Simulation summary

r²SCAN predicts that Ga_Zn in NaZnAs in P4/nmm, tetragonal (1 in 8) has a calculated E_gap (HOMO-LUMO) of 0.000 eV.

GGA-PBEsol gives a slab cut parallel to the (110) plane of aluminium antimonide (about 8 Å thick, with As for the outermost Sb) an avg. NN distance rNN of 2.607 Å, a height difference Δz between the highest and lowest atoms of 6.590 Å and a separation between a replacement atom and the closest atom in the rest of the thin film of 2.512 Å.

r²SCAN predicts that the monoclinic hafnium(IV) oxide(001) surface in P2_1/c, monoclinic (7.9 Å film) (remark: doubtful: it includes the strain energy of another functional's geometry) has a surface energy σ of 1.58 J m⁻².

GGA-PBE gives K_Sr in SrIn2 in Cmcm, orthorhombic (1 in 8) a DOS within ~0.4 eV of EF of 0.219 states/eV per atom.

PW91 predicts that Br_Te (6-fold site) in a sheet of diantimony tritelluride (8.33% Br) has an electron work function of 3.93 eV.

GGA-PBE gives the ordered AlP0.2As0.8(100) surface in Imm2, orthorhombic (4.0 Å film) an ionisation energy of 5.71 eV.

GGA-PBE gives KLi4NbO5 in P-1, triclinic (remark: doubtful: it includes the strain energy of another functional's geometry) a formation energy from the elements of -2.20 eV per atom.

GGA-PBEsol predicts that a neutral Sr vacancy in cubic SrTiO3 in Pm-3m (40-atom cell) has an average outward movement of the atoms coordinating the defect site of 0.082 Å and a largest host-atom relaxation distance of 0.082 Å.

SevenNet-0+D3(BJ) (machine-learned potential) gives ordered Ba0.5Sr0.5Hf0.5Ti0.5O3 in Pmmm, orthorhombic (remark: doubtful: the cell and its end members may not have kept one structure) an E_mix (ref. BaSrTi2O6 and BaSrHf2O6, both Amm2) of 12.99 meV atom⁻¹.

GGA-PBEsol gives ordered Mg0.75Zn0.25Te0.875Se0.125 in Imm2, orthorhombic an average electron effective mass of 0.27 m₀.

PET-OMAD-S (machine-learned potential) gives the ordered Hf0.5Ti0.5N(010) surface in C2/m, monoclinic (4.6 Å film) a surface energy σ of 2.97 J m⁻².

GGA-PBEsol predicts that Li_Zn in zinc telluride in I-4m2, tetragonal (under +1.5% of biaxial strain in the (001) plane, 12.5% Li) has a unit-cell edge length a of 4.356 Å, a unit cell dimension c of 5.916 Å, a mean dopant–neighbour distance over the 4 closest atoms of 2.635 Å and a ΔV_atom/V_atom of -0.292 %.

Experiment gives ZnO (P63mc) a volume of 11.80 Å³/atom (diffraction). GGA-PBEsol gives rock-salt zinc monoxide in Fm-3m, cubic a cell volume per atom of 9.7 Å³ per atom.

r²SCAN predicts that the pyrite-type silicon diphosphide(001) surface (5.7 Å film) (remark: doubtful: it includes the strain energy of another functional's geometry) has a surface energy σ of 0.52 J m⁻².

HSE predicts that CuInF4 in C2/m, monoclinic has a calculated energy gap of 0.79 eV.

SevenNet-l3i5 (machine-learned potential) predicts that Fe3InC in Pm-3m, cubic has a B0 of 257 GPa.

GGA-PBEsol gives the (001) facet of karrooite (magnesium dititanate) (15.0 Å film) an ionisation energy of 6.12 eV.

PW91 predicts that AuCuSn2 in Imm2, orthorhombic (remark: doubtful: it includes the strain energy of another functional's geometry) has a formation energy from the elements of -0.02 eV per atom.

r²SCAN predicts that GeSiO4 in Cmmm has a calculated direct band gap of 3.835 eV.

Measurements on InSb (F-43m) find a band gap of 0.16 eV. r²SCAN gives zinc-blende indium monoantimonide in F-43m, cubic (remark: doubtful: so small a gap may close between the k-points) a calculated energy gap of 0.02 eV.

GGA-PBE gives neutral Li_Si in LiAlSi in P4/nmm, tetragonal (24-atom cell) a DOS within ~0.4 eV of EF of 0.233 states/eV per atom.

DFT-LDA gives the NaAlSi(100) surface in P4/nmm, tetragonal (10.2 Å film) an electron work function of 3.78 eV.

DFT-LDA predicts that the (11-20) surface of Al2PAs in R3m (4.0 Å film) has a CBM depth below vacuum of 3.88 eV.

GGA-PBEsol gives the (010) surface of Ga3PSb2 in Imm2 (12.7 Å film) a CBM depth below vacuum of 4.35 eV.

GGA-PBEsol predicts that the ordered Ta0.25Nb0.75N(100) surface in Imm2, orthorhombic (7.3 Å film) has an avg. NN distance rNN of 2.129 Å, a z_max − z_min of the slab's atomic positions of 5.696 Å and a shortest interatomic distance of 2.032 Å.

DFT-LDA gives a slab cut parallel to the (0001) plane of elemental antimony (about 7 Å thick, with Bi for the outermost Sb) an electron work function of 4.23 eV.

GGA-PBEsol gives the (110) surface of HfZrO4 in I41/a (7.1 Å film) a surface energy σ of 1.14 J m⁻².

GGA-PBEsol predicts that neutral V_Te in Cu3TeS3Cl in R3m, rhombohedral (32-atom cell, from the pure elements) (remark: doubtful: it includes the strain energy of another functional's geometry) has a ΔEf of 2.00 eV.

DFT-LDA predicts that the L12 Fe3Ge(111) surface (4.2 Å film) (remark: doubtful: it includes the strain energy of another functional's geometry) has a surface energy σ of 2.08 J m⁻².

DFT-LDA gives Co_Ni in nickel disilicide in Fm-3m, cubic (1 in 8) a DOS within ~0.4 eV of EF of 0.236 states/eV per atom.

rev-vdW-DF2 predicts that a sheet of PbSb2Te4 in R-3m (2 layers) has a CBM depth below vacuum of 4.58 eV.

revPBE predicts that the Y2AlSnSi2(010) surface in C2/m, monoclinic (6.2 Å film) has an electron work function of 3.36 eV.